{"compound": "α-molybdenum ditelluride", "measured": "highest zone-centre phonon = 290 cm⁻¹ (micro-Raman)", "method": "rVV10", "remark": "without LO-TO splitting", "highest zone-center phonon frequency [cm-1]": 273}
{"compound": "In5Ge", "space_group": "Cmmm", "method": "r2SCAN+SOC", "remark": "doubtful: it includes the strain energy of another functional's geometry", "formation energy [eV/atom]": 0.11}
{"compound": "CoPt2NiSi2", "space_group": "R3m", "system": "-0.75% biaxial strain in the (0001) plane", "method": "r2SCAN+rVV10", "density of states within about 0.2 eV of the Fermi level [states/eV per atom]": 0.316, "energy relative to the unstrained cell [meV/atom]": 1.276, "mean in-plane stress, positive in tension [GPa]": -1.994}
{"compound": "FeIn", "space_group": "P6/mmm", "method": "HISS", "net magnetic moment [μB/atom]": 1.34}
{"compound": "In3Ga2N5", "space_group": "Imm2", "method": "DFT (PBEsol)", "bulk modulus [GPa]": 153}
{"compound": "As2BGa", "space_group": "P3m1, #156", "system": "biaxially strained by +1.2% in the (0001) plane", "method": "PET-OMAD-S+D3(BJ) (machine-learned potential)", "mean lattice thermal conductivity at 300 K [W/(m K)]": 34.27, "lattice thermal conductivity across the c axis at 300 K [W/(m K)]": 37.14, "lattice thermal conductivity along the c axis at 300 K [W/(m K)]": 28.51, "mean lattice thermal conductivity at 300 K with a single isotope of each element [W/(m K)]": 34.89}
{"compound": "GaNaO4Zn2", "space_group": "I-42m, #121", "method": "DFT (PBEsol)", "calculated band gap [eV]": 1.52}
{"compound": "Hf2PdSb3", "space_group": "P-4m2", "method": "mBEEF", "volume [Å³/atom]": 21.3}
{"compound": "Mg2CdZn3Se6", "space_group": "P3m1", "system": "on the lattice of Mg2CdZn3S6", "method": "DFT (r2SCAN)", "mean distance to the nearest neighbour [Å]": 2.391, "mean distance from the Se site to its 4 nearest neighbours [Å]": 2.412}
{"compound": "NaCl-type magnesium telluride", "system": "biaxially strained by +1.5% in the (111) plane", "measured": "unstrained MgTe (phase not stated): band gap = 3.5 eV (approximate)", "method": "hybrid DFT (HSE06)", "calculated band gap [eV]": 0.87}
{"compound": "Cs3RbAu4", "space_group": "Pm-3m", "method": "DFT (PBEsol)", "calculated band gap [eV]": 1.52}
{"compound": "BiIn2Te", "space_group": "R-3m, #166", "method": "OFR2", "density of states within about 0.2 eV of the Fermi level [states/eV per atom]": 0.374, "mean Fermi velocity [10⁵ m/s]": 9.415}
{"compound": "AuCu2Li", "space_group": "P4/mmm, #123", "method": "vdW-DF-cx", "formation energy [eV/atom]": -0.18}
{"compound": "Li2MgZnSb2", "space_group": "P-4m2", "method": "DFT (PBEsol)", "hole mass (harmonic mean over directions) [m_e]": 0.163, "shear modulus (Hill average) [GPa]": 27.52, "Young's modulus (Hill average) [GPa]": 67.91, "elastic constant C11 [GPa]": 82.36, "elastic constant C12 [GPa]": 17.23}
{"compound": "As2BaMgSr", "space_group": "Cmc21, #36", "system": "pressure: 2 GPa", "method": "hybrid DFT (HSE06)", "calculated smallest direct gap [eV]": 1.652}
{"compound": "SrAu2AgAl2", "space_group": "P-3m1", "method": "SevenNet-l3i5 (machine-learned potential)", "bulk modulus [GPa]": 61}